Simulation summary

DFT-r2SCAN gives orthorhombic SrCa2IrO5 in Immm, No. 71 an atomic volume of 13.5 Å³/atom.
DFT-r2SCAN gives orthorhombic TiAu5Zn4 in Pmmm, No. 47 an atomic volume of 15.9 Å³/atom.
DFT-r2SCAN gives orthorhombic Rb3Na4Au4 in Immm, No. 71 an atomic volume of 31.4 Å³/atom.
DFT-r2SCAN gives cubic Tm4Ir7Ge6 in Im-3m, No. 229 an atomic volume of 16.8 Å³/atom.
DFT-r2SCAN predicts that CsCrN2 in Fd-3m has an atomic volume of 17.2 Å³/atom.
r2SCAN+rVV10 predicts that rhombohedral Y2P in R-3m, No. 166 has an atomic volume of 27.5 Å³/atom.
r2SCAN+rVV10 predicts that orthorhombic Nd2MoTe3O12 in Pnma, No. 62 has an atomic volume of 14.7 Å³/atom. Experiment gives it a volume of 14.87 Å³/atom (293 K, diffraction).
r2SCAN+rVV10 predicts that orthorhombic YInTe2 in Pmmn, No. 59 has an atomic volume of 33.0 Å³/atom.
r2SCAN+rVV10 predicts that orthorhombic CICl2F3 in Cmce, No. 64 has an atomic volume of 20.4 Å³/atom.
DFT-r2SCAN gives LaCu5Ga7 in Imm2 an atomic volume of 15.3 Å³/atom.
DFT-r2SCAN predicts that tetragonal Ni4Ir3 in I4/mmm, No. 139 has an atomic volume of 12.3 Å³/atom.
DFT-r2SCAN predicts that orthorhombic ScZr2Ir in Immm, No. 71 has an atomic volume of 20.4 Å³/atom.
DFT-r2SCAN predicts that triclinic Cd2(BO3)(OH)·H2O in P1, No. 1 has an atomic volume of 10.7 Å³/atom.
DFT-r2SCAN predicts that SrEu(CN2)I2 in Cm has an atomic volume of 29.1 Å³/atom.
DFT-r2SCAN predicts that tetragonal Sr2NiZn4Ga3 in P-4m2, No. 115 has an atomic volume of 19.5 Å³/atom.
DFT-r2SCAN predicts that La2RuSi in Amm2 has an atomic volume of 25.2 Å³/atom.
DFT-r2SCAN gives tetragonal Sc3SiC in P4/mbm, No. 127 an atomic volume of 17.3 Å³/atom.
DFT-r2SCAN gives CaGa2TeO6 in C2/c an atomic volume of 13.5 Å³/atom.
r2SCAN+rVV10 predicts that tetragonal K2FeGeTe4 in I-42m, No. 121 has an atomic volume of 31.6 Å³/atom.
r2SCAN+rVV10 gives monoclinic CsBaNbSe4 in P2_1/m, No. 11 an atomic volume of 34.8 Å³/atom.
r2SCAN+rVV10 predicts that orthorhombic RbAgNpTe3 in Cmcm, No. 63 has an atomic volume of 33.7 Å³/atom.
r2SCAN+rVV10 predicts that orthorhombic CsPbBr2Cl in Cmcm, No. 63 has an atomic volume of 36.2 Å³/atom.
DFT-r2SCAN gives triclinic K2PbP2O7 in P-1, No. 2 an atomic volume of 15.0 Å³/atom.
DFT-r2SCAN predicts that trigonal LaGdCu2O4 in P-3m1, No. 164 has an atomic volume of 17.1 Å³/atom.
DFT-r2SCAN gives monoclinic Sc3Ni7Si4 in C2/m, No. 12 an atomic volume of 13.2 Å³/atom.
r2SCAN+rVV10 gives orthorhombic BaLaAuTe2S in Cmcm, No. 63 an atomic volume of 30.3 Å³/atom.
r2SCAN+rVV10 gives triclinic C8H8O2 in P-1, No. 2 an atomic volume of 8.8 Å³/atom. Measurements on C8H8O2 (P-1) find a volume of 9.41 Å³/atom (100 K, diffraction).
DFT-r2SCAN predicts that Tb3MnB7 in Cmcm has an atomic volume of 11.6 Å³/atom.
r2SCAN+rVV10 gives monoclinic Sr3CaNi2 in C2/m, No. 12 an atomic volume of 34.3 Å³/atom.
DFT-r2SCAN gives cubic NaSrHfSbO6 in F-43m, No. 216 an atomic volume of 13.0 Å³/atom.
DFT-r2SCAN predicts that tetragonal NaTlF4 in P4/mmm, No. 123 has an atomic volume of 12.9 Å³/atom.
DFT-r2SCAN predicts that monoclinic Ca5Ni2 in C2/c, No. 15 has an atomic volume of 28.7 Å³/atom.